[DFT (PBEsol)] tetragonal Co2RuNb in P4/mmm: compression modulus = 272 GPa
[DFT (PBEsol)] merenskyite (PdTe2), at 2 GPa (remark: without LO-TO splitting): highest-frequency Γ mode without LO–TO splitting = 190 cm^-1
[r2SCAN meta-GGA] half-Heusler ZnLiP, at 12 GPa: computed bandgap energy = 1.35 eV [measured: ZnLiP (half-Heusler, F-43m) at ambient pressure: band gap 2.04 eV]
[PET-OMat-S (machine-learned potential)] spinel Ga2ZnO4: volume per atom = 10.8 Å³ per atom
[PET-OMAD-S (machine-learned potential)] trigonal MoHfN in P3m1 (remark: without LO-TO splitting): highest-frequency Γ mode without LO–TO splitting = 572 cm^-1
[DFT (PBEsol)] tetragonal Cu2AgRu in P4/mmm: frequency of the lowest Γ-point optical mode (negative values denote imaginary frequencies) = -42.32 cm^-1
[DFT (PBEsol)] rock-salt TiC in Fm-3m: volume per atom = 9.9 Å³ per atom [measured: volume 10.13 Å³/atom (diffraction)]
[PET-MAD-S 1.6 (machine-learned potential)] rhombohedral ZnK4As2 in R-3m, -1% biaxial strain in the (0001) plane (remark: without LO-TO splitting): highest-frequency Γ mode without LO–TO splitting = 334 cm^-1